Experimentally, BaNb2O6 (C2221) has a band gap of 3.77 eV (powder, diffuse reflectance). With DFT-HSE06, we obtain for orthorhombic barium niobium oxide (BaNb$_2$O$_6$) [Pmma] a computed E$_g$ (direct) of 3.882 eV.